Simulation summary

* ScCr2Si2 [I4/mmm], on the lattice of SmCr2Si2: TASK computed Eg 0.00 eV
* BaAgCu2 [R-3m]: PET-OMat-S (machine-learned potential) V/N 24.2 A^3/atom
* HNiOCl [Cm], 120° spin spiral: GGA-PBEsol total magnetic moment per atom 0.00 μB/atom
* Cu6RbCsSe4 [Cm]: r²SCAN formation energy from the elements -0.52 eV atom⁻¹
* CdZn2Sr3Ba3Ge3 [Imm2]: r²SCAN V/N 31.4 A^3/atom
* Sn3Cu7 [C2/m], +3% uniaxial deformation along [001]: r²SCAN density of electronic states g(E) within roughly 0.2 eV on either side of the Fermi level 0.292 states/eV per atom
* SnCuNiPd [Pmmm]: LDA density of electronic states g(E) within roughly 0.2 eV on either side of the Fermi level 0.414 states/eV per atom, average Fermi velocity 6.062 10⁵ m/s
* ZrICl [P1], Cm order: HSE06+D3 computed Eg 0.83 eV
* Mg5La2Si3 [P4mm]: WC formation energy from the elements -0.39 eV atom⁻¹
* Hf2CN4 [P-3m1]: PET-OMat-S+D3(BJ) (machine-learned potential) V/N 12.2 A^3/atom
* C3H5NTe2 [P-1], under an applied pressure of 2 GPa: r2SCAN+D3(BJ) (remark: doubtful) electron effective mass 0.96 m0
* Cu2Cd3Ca2 [C2/m], +1.6% (001) biaxial strain: vdW-DF3-opt2 density of electronic states g(E) within roughly 0.2 eV on either side of the Fermi level 0.477 states/eV per atom
* AgNCO [P21/m]: PBEsol+D3(BJ) V/N 12.9 A^3/atom [experiment: volume 14.89 Å³/atom (diffraction)]
* CrTi4N4 [I4/m], +3.6% (001) biaxial strain: r²SCAN V/N 10.8 A^3/atom
* Sn3SiO [Cmcm]: r²SCAN density of electronic states g(E) within roughly 0.2 eV on either side of the Fermi level 0.327 states/eV per atom
* BiAu6Sc [P4/mmm]: r²SCAN volumetric mass density 15.24 g cm⁻³, ⟨dNN⟩ 2.905 Å, a-axis lattice constant 6.351 Å, unit-cell parameter c 3.879 Å, average distance from the Au site to its 12 nearest neighbors 3.039 Å